Computed values

We ran DFT (LDA) on B1 TaC (under 2.5 GPa) and found that its mean atomic volume is 10.8 Å³/atom. In the lab, TaC (Fm-3m) at ambient pressure shows a volume of 11.04 Å³/atom (diffraction). We ran PET-OMAD-S (machine-learned potential) on NbAs in I4₁md and found that its mean atomic volume is 17.2 Å³/atom. In experiments on it, the volume is 17.39 Å³/atom (diffraction). We ran GFN1-xTB (tight binding) on Ge2Si in I41/amd (+1% biaxial strain in the (001) plane) and found that its mean atomic volume is 23.8 Å³/atom. We ran DFT-PBEsol on TaTiC in P3m1 and found that its mean atomic volume is 13.1 Å³/atom. When Mg₃Bi₂ in C2/m is calculated with DFT-PBE, the mean atomic volume is 28.5 Å³/atom. When hexagonal InN (-2.4% (0001) biaxial strain) is calculated with PET-OMat-S (machine-learned potential), the mean atomic volume is 15.6 Å³/atom. In experiments on unstrained InN (P63mc), the volume is 15.39 Å³/atom (diffraction). When AgIr₃ in Pm3̄m is calculated with DFT (LDA), the mean atomic volume is 14.3 Å³/atom. We ran DFT-r2SCAN on NiAs-type PtSn in P63/mmc and found that its mean atomic volume is 20.3 Å³/atom. In experiments on PtSn (P63/mmc), the volume is 19.78 Å³/atom (diffraction).